| Formula | Symmetry | Case | experimental value | Method | Cell volume per atom [Å^3/atom] |
|---|---|---|---|---|---|
| monoclinic ZrTiSn2S8 | P2/m, no. 10 | - | - | DFT (LDA) | 20.4 |
| vulcanite CuTe | Pmmn | - | volume = 22.45 Å³/atom (diffraction) | rev-vdW-DF2 | 22.7 |
| AlN | Fm-3m | -3% biaxial strain in the (001) plane | unstrained AlN (P63mc): volume = 10.43 Å³/atom (diffraction) | DFT-PBEsol | 8.0 |
| cubic zinc sulfide | - | +1% biaxial strain in the (001) plane | unstrained ZnS (F-43m): volume = 20.51 Å³/atom (diffraction) | DFT-PBE | 20.3 |
| HfNiSi4 | P2/c | at 3 GPa | - | DFT-PBEsol | 14.2 |
| monoclinic WTeO6 | P21, no. 4 | - | - | DFT-PBEsol | 13.1 |
| trigonal SbGaP2 | P3m1, no. 156 | - | - | DFT-PBE | 26.0 |
| orthorhombic aluminum tantalate | Pnc2, no. 30 | - | AlTaO4 (C2/m): volume = 11.73 Å³/atom (diffraction) | DFT-PBEsol | 10.1 |
| cubic rhenium trioxide | - | -1% uniaxial strain along [001] | unstrained ReO3 (Pm-3m): volume = 13.02 Å³/atom (diffraction) | DFT-PBEsol | 13.3 |
| Li2CaZrO4 | P-3m1 | - | - | DFT (LDA) | 12.7 |
| monoclinic Sn4AsF4Cl | Cm, no. 8 | at 3 GPa | - | DFT (LDA) | 17.8 |
| rhombohedral Hg5STe4 | R3m, no. 160 | - | - | DFT (LDA) | 31.7 |
| Ni3Ag3Sn2 | Pmm2 | - | - | DFT-PBEsol | 15.3 |
| tetragonal PbSn4S5 | I4/mmm, no. 139 | +2% uniaxial strain along [110] | - | DFT-PBEsol | 24.4 |
| perovskite lanthanum lutetium oxide | - | +1.5% uniaxial strain along [010] | - | SevenNet-l3i5 (machine-learned potential) | 14.8 |
| hexagonal TaNb2N3 | P-6m2, no. 187 | - | - | PET-OMAD-S (machine-learned potential) | 10.7 |